At the DFT-PBEsol level, CrMoNi6 in P-6m2 (at 2.5 GPa) shows a near-Fermi-level density of states (DOS, window half-width ≈ 0.2 eV) of 1.102 states/eV per atom, a spin polarisation in the vicinity of the Fermi level of 31.29 % and a highest spin magnetic moment among all atomic sites of 2.076 Bohr magnetons. At the WC level, Al2CoRh in No. 123 shows a near-Fermi-level density of states (DOS, window half-width ≈ 0.2 eV) of 0.381 states/eV per atom and an average electron speed at the Fermi level of 3.708 10⁵ m/s. According to optB88-vdW, ReMoS2Te2 in No. 156 (-4.5% biaxial (0001) strain at constant perpendicular cell length) has a near-Fermi-level density of states (DOS, window half-width ≈ 0.2 eV) of 0.340 states/eV per atom. At the DFT-PBEsol level, NiPd in No. 166 shows a near-Fermi-level density of states (DOS, window half-width ≈ 0.2 eV) of 1.677 states/eV per atom, an average electron speed at the Fermi level of 2.791 10⁵ m/s, a spin polarisation in the vicinity of the Fermi level of -78.64 % and a highest spin magnetic moment among all atomic sites of 0.855 Bohr magnetons. At the DFT-PBE level, CsCl-type CdCa shows a near-Fermi-level density of states (DOS, window half-width ≈ 0.2 eV) of 0.678 states/eV per atom and an average electron speed at the Fermi level of 6.867 10⁵ m/s. At the optB88-vdW level, NbInS4 in No. 187 shows a near-Fermi-level density of states (DOS, window half-width ≈ 0.2 eV) of 1.026 states/eV per atom. As measured, Fe (Im-3m) has an ordered moment of 2.18 μB (for Fe, net of 3d and 4s parts, neutron diffraction). At the DFT (LDA) level, bcc Fe in No. 229 shows a near-Fermi-level density of states (DOS, window half-width ≈ 0.2 eV) of 0.964 states/eV per atom, an average electron speed at the Fermi level of 4.204 10⁵ m/s, a spin polarisation in the vicinity of the Fermi level of 40.91 % and a highest spin magnetic moment among all atomic sites of 2.056 Bohr magnetons. According to DFT (LDA), MoVN2 in No. 187 (under biaxial strain of +1% in the (0001) plane) has a near-Fermi-level density of states (DOS, window half-width ≈ 0.2 eV) of 0.536 states/eV per atom, an elastic strain energy of 4.276 meV atom⁻¹ and a ⟨σ∥⟩ (tension positive) of 7.105 GPa. According to DFT-PBEsol, CrMo2Hf in No. 10 has a near-Fermi-level density of states (DOS, window half-width ≈ 0.2 eV) of 0.847 states/eV per atom and an average electron speed at the Fermi level of 4.428 10⁵ m/s. At the DFT (LDA) level, Cu3AsSe3S in R3m (on the lattice of Cu3TaSe3S) shows a near-Fermi-level density of states (DOS, window half-width ≈ 0.2 eV) of 0.616 states/eV per atom. According to DFT-PBEsol, Sr2RuSnO6 in I4/m (+1.6% uniaxial strain along [001], other dimensions held) has a near-Fermi-level density of states (DOS, window half-width ≈ 0.2 eV) of 0.508 states/eV per atom, a spin polarisation in the vicinity of the Fermi level of -99.56 %, a highest spin magnetic moment among all atomic sites of 1.381 Bohr magnetons, an elastic strain energy of 2.738 meV atom⁻¹ and a uniaxial stress (tension positive) of 4.532 GPa. At the MS2 level, PtTaS2Se2 in No. 164 (under biaxial strain of -0.5% in the (0001) plane) shows a near-Fermi-level density of states (DOS, window half-width ≈ 0.2 eV) of 0.313 states/eV per atom. According to revTPSS, SnCs2PCl in No. 187 has a near-Fermi-level density of states (DOS, window half-width ≈ 0.2 eV) of 0.489 states/eV per atom. At the DFT (LDA) level, ScIn2P2As in P-6m2 shows a near-Fermi-level density of states (DOS, window half-width ≈ 0.2 eV) of 0.130 states/eV per atom. At the DFT-PBE level, WZrTe8 in No. 89 shows a near-Fermi-level density of states (DOS, window half-width ≈ 0.2 eV) of 0.281 states/eV per atom. According to DFT-r2SCAN, PtHfSi4 in No. 38 has a near-Fermi-level density of states (DOS, window half-width ≈ 0.2 eV) of 0.433 states/eV per atom. At the r²SCAN+rVV10 level, GeNbCSn in Pmm2 shows a near-Fermi-level density of states (DOS, window half-width ≈ 0.2 eV) of 0.534 states/eV per atom and an average electron speed at the Fermi level of 4.624 10⁵ m/s. At the DFT-PBE level, Nb2ZrC3 in P-3m1 shows a near-Fermi-level density of states (DOS, window half-width ≈ 0.2 eV) of 0.316 states/eV per atom. According to DFT-PBEsol, Co2PtGe6 in No. 71 has a near-Fermi-level density of states (DOS, window half-width ≈ 0.2 eV) of 0.324 states/eV per atom. At the PW91 level, PdPtSi2 in Pmc21 (on the lattice of PdNiSi2) shows a near-Fermi-level density of states (DOS, window half-width ≈ 0.2 eV) of 0.230 states/eV per atom. According to rev-vdW-DF2, PbMgS2 in No. 187 (remark: doubtful) has a near-Fermi-level density of states (DOS, window half-width ≈ 0.2 eV) of 0.152 states/eV per atom. At the DFT-PBEsol level, AlRuLa2O6 in No. 123 (under 4 GPa pressure) shows a near-Fermi-level density of states (DOS, window half-width ≈ 0.2 eV) of 0.285 states/eV per atom and a spin polarisation in the vicinity of the Fermi level of 1.45 %. At the DFT-PBE level, CoPtGeSi in Pm (+1.5% biaxial strain in the (001) plane, other dimensions held) shows a near-Fermi-level density of states (DOS, window half-width ≈ 0.2 eV) of 0.247 states/eV per atom, an elastic strain energy of 7.436 meV atom⁻¹ and a ⟨σ∥⟩ (tension positive) of 5.442 GPa. At the DFT-r2SCAN level, RuSTe in No. 8 shows a near-Fermi-level density of states (DOS, window half-width ≈ 0.2 eV) of 0.538 states/eV per atom. At the DFT-PBEsol level, Al2IrMn in No. 123 (fixed MnNiAl2 cell) shows a near-Fermi-level density of states (DOS, window half-width ≈ 0.2 eV) of 0.507 states/eV per atom, an average electron speed at the Fermi level of 4.443 10⁵ m/s, a spin polarisation in the vicinity of the Fermi level of -67.73 % and a highest spin magnetic moment among all atomic sites of 1.465 Bohr magnetons. According to DFT-r2SCAN, cubic VCaO3 in No. 221 has a near-Fermi-level density of states (DOS, window half-width ≈ 0.2 eV) of 0.285 states/eV per atom and a spin polarisation in the vicinity of the Fermi level of 81.81 %. According to RPBE, antiperovskite InLa3N in No. 221 (under biaxial strain of +2.4% in the (001) plane) has a near-Fermi-level density of states (DOS, window half-width ≈ 0.2 eV) of 0.466 states/eV per atom. At the SCAN level, NbSeF2 in No. 123 shows a near-Fermi-level density of states (DOS, window half-width ≈ 0.2 eV) of 0.529 states/eV per atom and an average electron speed at the Fermi level of 4.639 10⁵ m/s. At the DFT-PBE level, Ga2NP in No. 160 (under 6 GPa pressure) shows a near-Fermi-level density of states (DOS, window half-width ≈ 0.2 eV) of 0.073 states/eV per atom. Experimentally, MoN (P63mc) has a shear modulus of 190 GPa (ultrasonic sound velocities). At the DFT-PBE level, NiAs-type MoN shows a near-Fermi-level density of states (DOS, window half-width ≈ 0.2 eV) of 0.838 states/eV per atom, an average electron speed at the Fermi level of 3.583 10⁵ m/s, a Hill shear modulus of 118.7 GPa, a Hill-averaged Young's modulus of 318.8 GPa, an elastic stiffness c11 of 545.5 GPa and an elastic stiffness c12 of 242.7 GPa. At the BLYP level, PtGe3Se3Te in P4/mmm (-2% uniaxial strain along [110]) (remark: doubtful) shows a near-Fermi-level density of states (DOS, window half-width ≈ 0.2 eV) of 0.224 states/eV per atom. When FeNi3 (Pm-3m) at ambient pressure is measured, the ordered moment is 2.97 μB (for Fe, neutron diffraction). According to DFT-PBEsol, L12 FeNi3 in No. 221 (under 2.5 GPa pressure) has a near-Fermi-level density of states (DOS, window half-width ≈ 0.2 eV) of 0.754 states/eV per atom, an average electron speed at the Fermi level of 2.881 10⁵ m/s, a spin polarisation in the vicinity of the Fermi level of -58.83 %, a highest spin magnetic moment among all atomic sites of 2.815 Bohr magnetons, a Drude ħω_p (rms average over x, y and z) of 5.918 eV and a (ρλ)_avg over directions of 8.412 10⁻¹⁶ Ω m².